compound	symmetry	expt.	functional	remark	effective isotropic shear modulus μ [GPa]	polycrystalline Young's modulus E [GPa]	isotropic Poisson's ratio	C11 [GPa]	C12 [GPa]	C13 [GPa]
Mg2Si	Fm-3m	shear modulus 47.6 GPa (single crystal, isotropic average of measured single-crystal elastic constants), Young's modulus 117 GPa, Poisson's ratio 0.18, C11 121 GPa, C12 22 GPa	PBE+D3	-	49.5	116	0.172	124	26.0	26.0
langasite-type CTGS	-	C11 156.4 GPa (296 K, at constant electric field), C12 75.2 GPa (impedance and pulse-echo), C13 85.5 GPa (impedance and pulse-echo)	vdW-DF2	-	27.7	75.9	0.372	142	67.0	70.7
ulexite (NaCaB₅O₆(OH)₆·5H₂O)	-	-	r2SCAN+D3	-	19.7	51.3	0.301	87.6	21.4	23.4
vaesite (nickel disulfide)	-	-	PBE+D3	D3 may have made this false	55.7	143	0.281	176	75.1	75.1
hcp Hf	P63/mmc	shear modulus 56 GPa (293 K), Young's modulus 142.9 GPa (single crystal, Hill average of measured single-crystal constants), Poisson's ratio 0.26 (hcp, 298 K), C11 181.1 GPa (single crystal, 300 K), C12 77.2 GPa (hcp, single crystal, 298 K, contains 4.1 mass% Zr), C13 65.8 GPa (hcp, single crystal, 73 K, contains 4.1 mass% Zr)	OFR2	-	60.7	155	0.274	195	74.1	70.6
NiAs-type nickel(II) sulfide	-	-	r2SCANh	-	54.2	140	0.291	194	77.2	68.6
C54-titanium disilicide	-	shear modulus 116.9 GPa (single crystal, Hill average of Nakamura's measured elastic constants), Young's modulus 255.6 GPa (orthorhombic), Poisson's ratio 0.24	r2SCAN+rVV10	-	124	292	0.179	345	23.0	87.6
NaBrO₃ (sodium bromate)	P2₁3, No. 198	shear modulus 16.68 GPa (cubic, single crystal, 298 K, Hill average of single-crystal constants, adiabatic, ultrasonic pulse), Poisson's ratio 0.263 (cubic, single crystal, 300 K, Hill average of single-crystal constants, adiabatic, ultrasonic pulse), C11 55.7 GPa (single crystal, 298 K, ultrasonic), C12 17 GPa (single crystal, 298 K, ultrasonic)	r2SCAN+rVV10	-	20.4	51.6	0.267	70.7	20.1	20.1
spinel tin nitride	Fd3̄m, No. 227	shear modulus 64 GPa (γ, spinel, nanoindentation)	RPBE	-	90.1	225	0.247	227	109	109
alpha-calcium fluoride	-	shear modulus 42.4 GPa (fluorite, 298 K), Young's modulus 98.6 GPa (polycrystal, hot-pressed), Poisson's ratio 0.29 (cubic, polycrystal, 293 K), C11 164.2 GPa (298 K, adiabatic), C12 44.8 GPa (single crystal)	PBE+D3	-	39.8	103	0.290	160	42.8	42.8
Si (silicon)	-	shear modulus 65 GPa (single crystal, approximate), Young's modulus 161 GPa (polycrystal), Poisson's ratio 0.22 (polycrystal, polysilicon), C11 166 GPa (diamond, ultrasonic wave propagation), C12 63.9 GPa (diamond cubic, single crystal, 300 K, picosecond acoustics phonon imaging), C13 67.4 GPa (single crystal, sample axes, axes 1 and 2 not cube axes, laser ultrasonics group velocity)	rev-vdW-DF2	-	62.5	152	0.219	153	58.7	58.7
alpha-tungsten monoboride	I4₁/amd, No. 141	WB (β, orthorhombic Bf CrB-type, Cmcm): Young's modulus 608 GPa	SCAN	-	206	522	0.263	597	252	249